At the DFT-LDA level, EuGe2-type CaSi2 (P-3m1) shows an average volume per atom of 20.1 Å^3/atom. When it is measured, the volume is 22.25 Å³/atom (diffraction).
At the HISS+SOC level, rhombohedral Y₆WO₁₂ (R3̄) (+3% biaxial strain in the (11-20) plane, other dimensions held) shows a theoretical minimum direct band gap of 5.310 eV.
According to r2SCAN+rVV10, Hf2SnS3Se3 (R3) has an average volume per atom of 24.5 Å^3/atom.
According to SevenNet-l3i5 (machine-learned potential), tetragonal SrAgO₂ (P4/mmm) (-0.8% uniaxial strain along [001]) (remark: without LO-TO splitting) has a highest Γ-point phonon frequency of 527 cm⁻¹.
At the r2SCAN meta-GGA level, Zr3PtPd2Al3 (P-62m) shows a ρph(300 K) in the ab plane of 170.0 uOhm cm, a 300 K lattice-scattering resistivity along c of 55.31 uOhm cm, a total EPC strength λ of 1.089 and an electron mean free path at 300 K of 2.519 nm.
According to DD-r2SCANH, trigonal BaBiAsO₆ (P312) (on the lattice of SrBiAsO6) has a theoretical band gap of 4.37 eV.
According to DFT (PBEsol), rhombohedral In₂SbAlAs₄ (R3m) (remark: without LO-TO splitting) has a highest Γ-point phonon frequency of 329 cm⁻¹.
According to DFT (PBEsol), tetragonal Ta₃Nb₂ (I4/mmm) has a near-Fermi-level density of states (DOS, window half-width ≈ 0.2 eV) of 1.457 states/eV per atom, a G_Hill of 57.12 GPa, a Hill Young's modulus EH of 156.3 GPa, an elastic stiffness coefficient c11 of 282.8 GPa, an elastic stiffness coefficient c12 of 158.0 GPa and an elastic stiffness coefficient c13 of 152.5 GPa.